compound  symmetry  case  theory  calculated bandgap [eV]  expt.
ordered In0.5Al0.5N  I-42d, no. 122  -  HSE06@PBE  2.50  In0.5Al0.5N (alloy, wurtzite, P63mc): optical gap = 2.56 eV (film, sputtered on sapphire, degenerate n-type 10^20-10^21 cm-3, Burstein-Moss shifted)
cubic barium fluoride  Fm-3m, no. 225  +2.4% [001] uniaxial strain, lateral dimensions fixed  B3LYP  8.96  unstrained BaF2 (Fm-3m): band gap = 10.5 eV
half-Heusler ScNiSb  F-43m, no. 216  +2.4% [001] uniaxial strain  GW (G0W0@PBE)  0.59  unstrained ScNiSb (F-43m): band gap = 0.38 eV (Arrhenius fit of resistivity)
Ga2AlP3  P3m1, no. 156  -  GGA-PBEsol  1.45  -
cristobalite-type BPO4  I-4  +1.5% biaxial strain in the (110) plane  HSE06@PBE  9.42  -
gallium antimonide  -  -  PBE0  1.55  band gap = 0.67 eV (zincblende, 300 K)
zinc-blende ZnS  -  (001) biaxial strain, ε = -3%  GW (G0W0@PBE)  3.40  unstrained ZnS (zincblende, F-43m): band gap = 3.85 eV (19 K, measured value quoted from literature)
rutile platinum dioxide  -  -  GGA-PBEsol  0.00  PtO2 (P-3m1): band gap = 1.3 eV (film, optical)
ordered Cd0.5Zn0.5S  P6_3mc, no. 186  constrained to the HgZnS2 lattice  HSE06@PBE  2.38  -
hexagonal-diamond Ge  P63/mmc  at 1.5 GPa  GGA-PBE  0.00  -
In3P2As  P3m1  -  PBE0  1.55  -
tetragonal PbTiO3  P4mm  -  HSE06 hybrid DFT  2.90  -
vacancy-ordered double perovskite cesium hexachlorotungstate(IV)  -  -  LAK  0.00  -
rhombohedral bismuth  R-3m, no. 166  external pressure of 2 GPa  r2SCAN meta-GGA  0.00  Bi (R-3m) at ambient pressure: smallest direct gap = 0.01 eV (semimetal, gap at L point, approximate)
hcp Y  P63/mmc  +0.75% biaxial strain in the (11-20) plane  r2SCAN meta-GGA  0.00  unstrained Y (α, P63/mmc): band gap = 0 eV (a metal, no gap)
magnesium aluminate spinel  -  (001) biaxial strain, ε = -4.5%  DFT-LDA  5.53  -